Computed values

When Mg₂YB₆ (Cmmm) is calculated with GGA-PBEsol, the V/N is 10.3 A^3/atom.
When unstrained NiSi (Pnma) is measured, the volume is 12.15 Å³/atom (diffraction). We ran LDA on orthorhombic nickel monosilicide (Pnma) (+2.4% biaxial strain in the (001) plane) and found that its V/N is 11.7 A^3/atom.
We ran PET-MAD-S 1.6 (machine-learned potential) on Ga6N5P (P3m1) (+1% biaxial strain in the (0001) plane) and found that its V/N is 12.8 A^3/atom.
When Ba₃TaHf₂O₉ (P4/mmm) is calculated with GGA-PBE, the V/N is 14.6 A^3/atom.
When CoPd (P4/mmm) is calculated with EAM (force field), the V/N is 13.2 A^3/atom.
We ran MACE-MPA-0 (machine-learned potential) on CoPt₇Ni₆ (C2/m) (+0.5% uniaxial strain along [001]) and found that its V/N is 13.4 A^3/atom.
Experiment gives unstrained ErNiSb (F-43m) a volume of 20.55 Å³/atom (diffraction). We ran MACE-MPA-0 (machine-learned potential) on half-Heusler ErNiSb (F-43m) (-0.75% biaxial strain in the (001) plane) and found that its V/N is 20.9 A^3/atom.
We ran PET-OMat-S (machine-learned potential) on PtPd₂NiSi₄ (Pm) (+3% biaxial strain in the (001) plane) and found that its V/N is 14.8 A^3/atom.
In the lab, WS2 (P63/mmc) shows a volume of 17.68 Å³/atom (diffraction). We ran GFN1-xTB (tight binding) on tungsten(IV) sulfide (P6₃/mmc) and found that its V/N is 17.1 A^3/atom.
We ran GFN1-xTB (tight binding) on Ga2PAs (Cmm2) and found that its V/N is 23.2 A^3/atom.
When half-Heusler VNiAs is calculated with SevenNet-l3i5 (machine-learned potential), the V/N is 15.0 A^3/atom.
Experimentally, CdS (F-43m) has a volume of 24.81 Å³/atom (diffraction). When cubic cadmium monosulfide (F-43m) is calculated with GGA-PBEsol, the V/N is 24.8 A^3/atom.